Computed values

ZnCdMgO3 [P3m1], uniaxial [1-100] strain of +1.5%
functional: CHGNet 0.3.0 (machine-learned potential)
lowest zone-center optical phonon frequency (negative if imaginary): 79.95 cm^-1

3C-carborundum [F-43m], -1% equibiaxial strain in (111)
functional: Tersoff (force field)
lowest zone-center optical phonon frequency (negative if imaginary): 997.4 cm^-1

Ge3C [R3m]
functional: DFT (PBE)
electronic density of states near the Fermi level (within about 0.2 eV): 0.147 states/eV per atom
mean carrier speed at the Fermi energy: 4.097 10⁵ m/s
shear modulus (VRH average): 52.56 GPa
E_Hill: 129.8 GPa
stiffness matrix element C11: 141.8 GPa
stiffness matrix element C12: 53.69 GPa

Ru2FeSn [Fm-3m]
functional: DFT-LDA
cell volume per atom: 14.1 Å^3/atom
expt.: volume = 14.91 Å³/atom (diffraction)